crystal  symmetry  theory  magnetic moment [μB/atom]  expt.
9R-barium ruthenate  #166  PBE  0.0  BaRuO3 (3C cubic perovskite, Pm-3m): saturation moment per atom 0.16 μB